Calculated properties

compound; space group; case; functional; remark; result; expt.
Al3CuLiNiY3; #190; +0.8% equibiaxial strain in (0001); AM05; -; calculated bandgap energy 0.00 eV; -
YSiGe; #194; -; r2SCAN+SOC; -; cell volume per atom 20.4 Å3/atom; -
Al4Cu2Ir; #65; at a pressure of 6 GPa; AM05; -; density of states within about 0.2 eV of the Fermi energy 0.240 states/eV per atom; -
delta-gallium(II) selenide; -; [11-20]–[0001] shear strain: +1.2%; HSE06+D3; -; "mean nearest-neighbour (NN) spacing 2.454 Å; shortest Se–X distance (X in the first shell) 2.457 Å; maximum first-shell Se–neighbour separation r_max 2.458 Å"; -
HfMnIrSn; F-43m; -; BLYP; -; "polycrystalline longitudinal sound velocity 4.672 km s⁻¹; isotropic aggregate VS 2.490 km s⁻¹; Debye temperature ΘD from the average sound velocity 321.0 K"; -
CuAlS2; #166; same cell size and shape as ScCuS2; revTPSS; -; electron effective mass 0.39 m0; unstrained CuAlS2 (I-42d): electron mass 0.12 m_e (single crystal, exciton reflectivity analysis)
BiNa2Cs; #225; -; OFR2; -; calculated bandgap energy 0.44 eV; -
C10H10FeN4O10; P-1; at 1.5 GPa; rev-vdW-DF2+SOC; -; total magnetic moment per atom 0.11 μB per atom; -
PdAg3Co12; #187; -; EAM (force field); -; bulk modulus B0 162 GPa; -
C16H8N2; #2; at a pressure of 3 GPa; HSE06+D3; -; calculated bandgap energy 1.86 eV; -
ReNb6; #148; -; PET-OMAD-S (machine-learned potential); -; min. optical phonon freq. at Γ (imag. as negative) 115.3 1/cm; -
NbMo2Si3C6; P3m1; -; OFR2; doubtful: it includes the strain energy of another functional's geometry; formation enthalpy 0.04 eV per atom; -
Bi3In4Sb; #107; -; PBEsol; -; cell volume per atom 28.8 Å3/atom; -
BiCsS2; #160; same cell size and shape as RbBiS2; PET-OMat-S (machine-learned potential); -; "GH 21.72 GPa; Hill-averaged Young's modulus 56.45 GPa; elastic tensor component C11 69.21 GPa; elastic tensor component C12 32.06 GPa; elastic tensor component C13 34.25 GPa; elastic tensor component C33 84.56 GPa"; -
Pd7Pt3Fe2; #12; -; PBEsol; -; "density of states within about 0.4 eV of the Fermi energy 1.039 states/eV per atom; near-EF spin polarization -22.73 %; maximum atom-resolved spin moment 3.305 μB"; -
InCd2SbO6; #146; -; PBEsol; -; electron effective mass 0.15 m0; -
Ti2ZrHfO8; #89; -; MN15; -; calculated bandgap energy 6.64 eV; -
GaHgBr4; #2; -; GW (G0W0@r2SCAN); -; calculated bandgap energy 4.22 eV; -
C15 Ir2Np; -; -; PBEsol+SOC; -; "density of states within about 0.2 eV of the Fermi energy 2.028 states/eV per atom; maximum atom-resolved spin moment 2.778 μB; largest single-atom μ_orb (magnitude) 2.457 μB"; ordered moment 0.6 μB (polycrystal, for Np, 237Np Mössbauer hyperfine field)
GaNi5As; #123; -; PBEsol; -; density of states within about 0.2 eV of the Fermi energy 0.216 states/eV per atom; -
baddeleyite-type TaNO; -; at a pressure of 20 GPa; HSE06; -; "maximum first-shell Ta–neighbour separation r_max 2.129 Å; dilatation ΔV/V -5.831 %"; -
MoTa3O8; #139; -; HSE06; -; maximum atom-resolved spin moment 1.543 μB; -
AlGa7P2Sb6; #160; -; MS0; doubtful: it includes the strain energy of another functional's geometry; formation enthalpy -0.18 eV per atom; -
PbTi2LiO6; #15; -; TASK; -; calculated bandgap energy 0.00 eV; -